DFT results

When Li2CN2 (I4/mmm) is calculated with WC, the energy of formation is -0.74 eV/atom.

When A15 niobium-tin is calculated with MS2, the energy of formation is -0.28 eV/atom. In the lab, NbSn0.3333 (alloy, Pm-3n) shows a formation enthalpy of -21.59 kJ/mol, or -0.1678 eV/atom (298 K, Knudsen effusion mass spectrometry at high temperature).